First-principles data

MVS run on GaBr2I in P63/mmc, #194 finished: calculated smallest direct gap = 2.008 eV
HSE run on HfWSeTe3 in Pm, #6 finished: density of states within about 0.2 eV of the Fermi level = 0.449 states/eV per atom
PET-OMat-S (machine-learned potential) run on CsSiS3 in P-1, #2 finished: shear modulus (Hill average) = 10.93 GPa, Young's modulus (Hill average) = 27.92 GPa, Poisson's ratio (Hill average) = 0.277, longitudinal speed of sound in a polycrystal = 3.488 km/s, transverse speed of sound in a polycrystal = 1.938 km/s, elastic Debye temperature = 208.3 K
r²SCAN run on Fe6OF11 in Amm2, #38 finished: magnetic moment = 0.02 μB/atom
PET-OMat-S (machine-learned potential) run on Gd2Mn2O7 in C2/m, -2.4% uniaxial strain along [100] finished: volume = 15.3 Å³/atom
GGA-PBEsol run on MgMn7S4Se4 in P3m1, #156 (remark: not the ground state) finished: density of states within about 0.4 eV of the Fermi level = 0.442 states/eV per atom, spin polarisation near the Fermi level = -66.17 %, largest spin moment on one atom = 4.148 μB
r²SCAN run on ordered CuGaSeTe0.5S0.5 in P1, #1 finished: hole mass (harmonic mean over directions) = 0.261 m_e
PET-OMat-S (machine-learned potential) run on Pd4AgCuAl2 in R-3m, #166 (remark: without LO-TO splitting) finished: highest zone-center phonon = 243 cm-1
r²SCAN run on Mn2CoFe3 in Cmmm, #65 finished: magnetic moment = 2.68 μB/atom
GGA-PBEsol run on Ga2Te3 in Imm2 finished: volume = 30.6 Å³/atom
GGA-PBEsol run on Ca3Fe2O4Cl2 in I4/mmm, #139, in the unit cell of Sr3Fe2O4Cl2 finished: density of states within about 0.4 eV of the Fermi level = 0.336 states/eV per atom, spin polarisation near the Fermi level = -63.11 %, largest spin moment on one atom = 2.901 μB
rev-vdW-DF2 run on Mo3MnSe8 in R-3m, #166 finished: volume = 20.3 Å³/atom
r²SCAN run on IrCu5Al in R3m, #160 finished: formation energy = 0.00 eV/atom
r²SCAN+D3(BJ) run on C7BrF4N in Pna21, #33, at 4 GPa finished: volume = 11.6 Å³/atom [expt.: C7BrF4N (Pna21) at ambient pressure: volume = 14.34 Å³/atom (180 K, diffraction)]
GGA-PBEsol run on FeCo2Ga in P4/mmm, #123 finished: formation energy = -0.20 eV/atom [expt.: FeCo2Ga (Fm-3m): formation enthalpy = -103.2 kJ/mol, or -0.2674 eV/atom (powder, 298 K, high-temperature direct synthesis calorimetry)]
RS-DDH run on C5H6N4O in P21, #4 finished: calculated band gap = 4.66 eV
sX-LDA run on ordered PbHgSe0.5Te1.5 in Cm, #8 finished: calculated smallest direct gap = 0.502 eV
GGA-PBEsol run on IrNi5 in P-62m, +1.5% biaxial strain in the (0001) plane finished: strain normal to the (0001) plane = -1.130 %
HSE run on BaSrScRuO6 in F-43m (remark: not the ground state) finished: lowest optical phonon at the zone centre (negative if imaginary) = -33.31 cm⁻¹
PET-MAD-S 1.6 (machine-learned potential) run on ordered In0.4Al0.6P in R3m, #160, -2% (0001) biaxial strain finished: energy relative to the unstrained cell = 9.035 meV/atom, mean in-plane stress, positive in tension = -3.358 GPa
r²SCAN run on V4Mo3Mn2 in P-3m1, #164, at 8 GPa finished: density of states within about 0.2 eV of the Fermi level = 0.461 states/eV per atom
GGA-PBEsol run on anticotunnite lithium oxide, +1.5% (100) biaxial strain finished: hole mass (harmonic mean over directions) = 1.501 m_e, energy relative to the unstrained cell = 1.265 meV/atom, mean in-plane stress, positive in tension = 2.379 GPa
r²SCAN run on SrTaO3 in I4/mcm, #140, +1.5% strain applied along the [110] axis finished: density of states within about 0.2 eV of the Fermi level = 0.241 states/eV per atom, energy relative to the unstrained cell = 2.656 meV/atom, uniaxial stress, positive in tension = 4.499 GPa
GW (G0W0@r²SCAN) run on Sc3IrO6 in R-3, #148 finished: calculated smallest direct gap = 3.918 eV